formula  space group  case  theory  remark  result  observed
orthorhombic WNb  Amm2  +0.8% axial strain in the [001] direction  r2SCAN  -  lattice parameter a 3.211 Å; b 4.546 Å; c-axis lattice parameter 13.85 Å; crystal density 13.64 g/cm3; mean nearest-neighbor separation 2.765 Å; shortest Nb–neighbor distance in the first coordination shell 2.771 Å  -
monoclinic PtVTiS6  Cm  -  r²SCAN+D3(BJ)  -  ΔEf -1.01 eV atom⁻¹  -
RhFeNi2O6  R3  R3 order with 75% unlike pairs  vdW-DF2  doubtful  magnetic moment 0.23 μB/atom  -
tetragonal CO2  P4_2/mnm  at 4 gigapascals  MVS  -  electron effective mass 0.81 mₑ  -
rhombohedral Al7Pd2Y3  R-3m  +2% uniaxial deformation along [0001], cell otherwise fixed  r2SCAN  -  mean nearest-neighbor separation 2.764 Å; shortest Pd–neighbor distance in the first coordination shell 2.590 Å; longest Pd–X distance (X = first-shell neighbor) 2.650 Å  -
In3AlN3P  P3m1  -  HSE06  -  density of electronic states g(E) within roughly 0.2 eV on either side of the Fermi level 0.054 states/eV per atom  -
trigonal InWO4  P-3m1  -1% isotropic strain within the (10-10) plane  r2SCAN  -  electron effective mass 2.04 mₑ  -
monoclinic Al3CuAg4  P2/m  -  HSE06  without LO-TO splitting  ω_max(Γ) 266 cm⁻¹  -
rhombohedral AlLiS2  R-3m  -  HSE06  -  theoretical band gap Eg 2.92 eV  -
tetragonal Ag3Ba2Se2Te2  I4/mmm  -  PBEsol  -  atomic volume 28.9 Å^3/atom  -
orthorhombic NbTaSc2O8  Pnc2  at 16 gigapascals  PBEsol  -  electron effective mass 1.08 mₑ  -
Hf2STe3  C2/m  +3% biaxial strain in the (100) plane  r²SCAN+D3(BJ)  doubtful: the result may have an error that comes from the set-up or the analysis  longest Hf–X distance (X = first-shell neighbor) 2.939 Å  -
AsH3  Ama2  -  rev-vdW-DF2  doubtful  theoretical Eg (direct) 3.637 eV  -
TiAl3-type Pd3Ta  -  -  PET-OMAD-S (machine-learned potential)  -  elastic stiffness constant C44 122.1 GPa; ν_VRH 0.315; longitudinal sound velocity vl (polycrystalline) 4.987 km s⁻¹; transverse sound velocity vt of the polycrystalline aggregate 2.594 km s⁻¹; Debye characteristic temperature from elastic data 351.1 K  -
tetragonal SnRb2H5F  I4mm  -  HSE06  -  bulk elastic modulus 14 GPa  -
monoclinic Al2Cd2SiGeO8F2  C2  -2.4% uniaxial deformation along [010], cell otherwise fixed  DSH  -  theoretical band gap Eg 6.46 eV  -
tetragonal Hg2Cd3S3Te2  I-4m2  +1.2% axial strain in the [001] direction  HSE06  -  lattice parameter a 4.354 Å; c-axis lattice parameter 31.02 Å; crystal density 6.156 g/cm3; mean nearest-neighbor separation 2.635 Å; shortest Te–neighbor distance in the first coordination shell 2.800 Å; longest Te–X distance (X = first-shell neighbor) 2.804 Å  -
Ru5Pt4Mn  P4/mmm  on the lattice of Fe5Pt4Mn  BEEF-vdW  -  density of electronic states g(E) within roughly 0.2 eV on either side of the Fermi level 1.256 states/eV per atom  -
wurtzite CdSe  P63mc  +6.75% shear strain between [0001] and [11-20]  LAK  -  hole effective mass mh* harmonically averaged over directions 0.328 mₑ; strain energy per atom 5.886 meV per atom; shear stress τ 0.911 GPa  unstrained CdSe (P63mc): hole mass 0.6 m_e
tetragonal V2MgO4  I4_1/amd  at 5 gigapascals  HSE06  doubtful: differences from other cells or methods may come from unequal k-meshes, smearings or other settings  maximum spin magnetic moment on a single atom 1.473 Bohr magnetons  V2MgO4 (I41/amd) at ambient pressure: ordered moment 0.7 μB (for V, neutron diffraction)
trigonal Hf2NbCr3N6  P3m1  -  LDA  -  density of electronic states g(E) within roughly 0.4 eV on either side of the Fermi level 0.502 states/eV per atom; spin polarization near EF 24.15 %; maximum spin magnetic moment on a single atom 1.916 Bohr magnetons  -
orthorhombic LiYBaTe3  Cmcm  -  AM05  doubtful: it includes the strain energy of another functional's geometry  ΔEf -1.46 eV atom⁻¹  -
rhombohedral VAu3S3Te  R3m  -  r2SCAN  doubtful  electron effective mass 1.82 mₑ  -
orthorhombic PtNiSi4  P2_12_12  -  PBEsol  -  bulk elastic modulus 157 GPa  -